First-principles data

gamma-Nb4N3 in I4/mmm, +3% biaxial strain in the (001) plane, other dimensions held by PBEsol -> mean distance to the nearest neighbour 2.151 Å, shortest distance from Nb to its first shell of neighbours 2.143 Å, longest distance from Nb to its first shell of neighbours 2.242 Å
SiO2 (silica) in P6_222, +1% uniaxial strain parallel to [0001] by HSE06 -> computed smallest direct gap 7.665 eV [experiment: unstrained SiO2 (P42/mnm): optical gap = 8.75 eV (single crystal, 290 K, optical absorption threshold)]
Si2GeSn in P-4m2 by PBE (remark: without LO-TO splitting) -> top optical phonon 367 cm⁻¹
α-sodium aluminate by PBE -> computed smallest direct gap 4.759 eV